Compound & Space group & System & experimental value & Theory & Remark & Result \\
\hline
SrCu₂O₂ & I4₁/amd & uniaxial strain ∥ [110]: -1.6% & - & r2SCAN+D4 & - & volume 14.3 Å³/atom \\
PdNiSi & P42/mmc & - & - & r2SCAN meta-GGA & - & volume 13.8 Å³/atom \\
Ir₂PtAl₄ & R3̄m & - & - & r2SCAN+rVV10+SOC & - & volume 14.8 Å³/atom \\
InGaAlBAs4 & I-4 & - & - & r2SCAN meta-GGA & - & volume 21.4 Å³/atom \\
Zn₂SnSiAs₄ & I4̄2m & - & - & DFT-LDA & - & volume 22.5 Å³/atom \\
3R-AgAlO₂ & - & [0001], [112̄0] shear strain component = +4.5% & - & DFT (PBEsol) & - & E_strained − E_unstrained 1.418 meV atom⁻¹; σ_shear 0.927 GPa \\
In2O3 & P63/mmc & at 4 GPa & In2O3 (Ia-3): highest zone-centre phonon 636 cm⁻¹ (at 10 K, by Raman spectroscopy, on a single crystal) & SevenNet-l3i5 (machine-learned potential) & without LO-TO splitting & highest Γ-point phonon frequency 590 cm⁻¹ \\
monoclinic Cu₂GeS₃ & Cc & (001) plane strained biaxially by -0.75% & - & r2SCAN meta-GGA & - & E_strained − E_unstrained 1.100 meV atom⁻¹; average in-plane stress (σxx + σyy)/2 (tensile > 0) -1.298 GPa \\
Y₄HfZrP₆ & Cmmm & - & - & rSCAN & - & computed bandgap energy 0.00 eV \\
RbAgC₂ & P4/mmm & - & - & r2SCAN+D3(BJ) & - & ΔHf 0.32 eV/atom \\
Ga₄Al₃P₃Sb₄ & R3m & [0001], [11̄00] shear strain component = +6.75% & - & HSE06 hybrid DFT & - & computed bandgap energy 0.18 eV \\
Cu2GaSi & P4/mmm & - & - & HSE06 hybrid DFT & - & computed bandgap energy 0.00 eV \\
ZnHg₄Se₅ & I4̄ & - & - & r2SCAN meta-GGA & - & computed bandgap energy 0.00 eV \\
Ti₂Si & I4/mcm & - & - & r2SCAN meta-GGA & - & computed bandgap energy 0.00 eV \\
Si₆CSn₅ & C2 & - & - & DFT (PBEsol) & - & volume 23.1 Å³/atom \\
RbZnInBr₆ & P312 & - & - & B3PW91 & - & computed bandgap energy 4.19 eV \\
Ta₂Nb₅ & I4/mmm & - & - & vdW-DF & - & volume 18.7 Å³/atom \\
CsRbLi2Hg2Se4 & Cmm2 & - & - & r2SCAN meta-GGA & - & volume 30.0 Å³/atom \\
Ir₄PdAuZn₆ & I4/mmm & - & - & HSEsol & - & electronic DOS in a window of about ±0.4 eV centered on the Fermi energy 0.275 states/eV per atom \\
Ga₃BiSeTe₅ & Cm & - & - & r2SCAN+rVV10 & - & computed bandgap energy 0.26 eV \\
PbSi₃ & Fmm2 & - & - & r2SCAN meta-GGA & - & electronic DOS in a window of about ±0.2 eV centered on the Fermi energy 0.040 states/eV per atom; GH 34.68 GPa; aggregate Young's modulus Y (VRH) 87.91 GPa; Poisson's ratio from the Hill-averaged bulk and shear moduli 0.268; vL (polycrystal) 4.818 km/s; transverse acoustic velocity vT in polycrystalline form 2.714 km/s \\
MgHgZn₃Te₅ & R3m & - & - & DFT (PBEsol) & - & volume 30.2 Å³/atom \\
K₄H₂ClBr & P2/m & (001) plane strained biaxially by +1.5% & - & HSE06 hybrid DFT & - & lowest optical phonon frequency at Γ (imaginary shown as negative) 53.59 cm⁻¹ \\
α-Ti & - & uniaxial strain ∥ [0001]: -2% & - & DFT-LDA & - & electronic DOS in a window of about ±0.2 eV centered on the Fermi energy 1.140 states/eV per atom; avg. Fermi velocity vF 2.660 10⁵ m/s; E_strained − E_unstrained 2.837 meV atom⁻¹; stress along the uniaxial loading direction (positive for tension) -3.029 GPa \\
Zr₈Co₂NiPd & P422 & - & - & r2SCAN meta-GGA & - & electronic DOS in a window of about ±0.4 eV centered on the Fermi energy 1.156 states/eV per atom; ω_max(Γ) of the simulation cell 206.1 cm⁻¹; ΔH_mix relative to Zr₄CoNi (I422) and Zr₄CoPd (I422) -4.993 meV atom⁻¹ \\
BaCaN₄ & C2 & ε_biax = -3% in the (001) plane, all other strains zero & - & r2SCAN meta-GGA & - & nearest-neighbor distance averaged over all atoms 1.631 Å; shortest center-to-vertex distance in the Ca coordination polyhedron 2.310 Å; largest Ca–ligand distance in the first coordination shell 2.739 Å \\
Rb3AuI2 & I4/mmm & - & - & r2SCAN meta-GGA & - & volume 48.3 Å³/atom \\
SrNiSiN & P4/nmm & - & - & HSE06 hybrid DFT & doubtful: it includes the strain energy of another functional's geometry & ΔHf -0.79 eV/atom \\
Ga₂Al₃P₂Sb₃ & R3m & pressurized to 6 GPa & - & HSE06 hybrid DFT & - & volume 23.5 Å³/atom \\
CsCl₂ & I4/mmm & - & - & r2SCAN meta-GGA & - & volume 39.4 Å³/atom \\
Zn5STe4 & I-4m2 & - & - & DFT (PBEsol) & - & θD from elastic constants 239.5 K \\
SrAu₂Sn₂ & P2₁/m & - & - & DFT (PBEsol) & without LO-TO splitting & highest Γ-point phonon frequency 171 cm⁻¹ \\